1. ordered InOCl0.5Br0.5 (space group #25), +1.5% shear strain between [100] and [001]: SevenNet-0+D3(BJ) (machine-learned potential) strain-induced change in total energy 0.164 meV/atom, shearing stress (τ) 0.167 GPa
2. layered Cs3Sb2I9: HSE06@PBE theoretical smallest direct gap 2.042 eV
3. antifluorite SnK2Cl6, +0.75% biaxial strain in the (001) plane: PET-MAD-S 1.6 (machine-learned potential) (remark: without LO-TO splitting) highest phonon wavenumber at q = 0 (without LO–TO splitting) 313 1/cm; vs lab value: unstrained SnK2Cl6 (Fm-3m): highest zone-centre phonon = 322 cm⁻¹ (powder, Raman spectroscopy)
4. ordered WSe1.5S0.5, 2D form, +3% uniaxial strain along a shortest lattice vector: PET-OMat-S (machine-learned potential) strain-induced change in total energy 8.926 meV/atom, uniaxial membrane stress (negative in compression) 2.966 N/m